Compound  Space group  lab value  Functional  Theoretical bandgap energy [eV]
MnGa₂S₄  I-4, tetragonal  band gap 3.75 eV (single crystal, along c, spectroscopic ellipsometry)  HSE06  3.3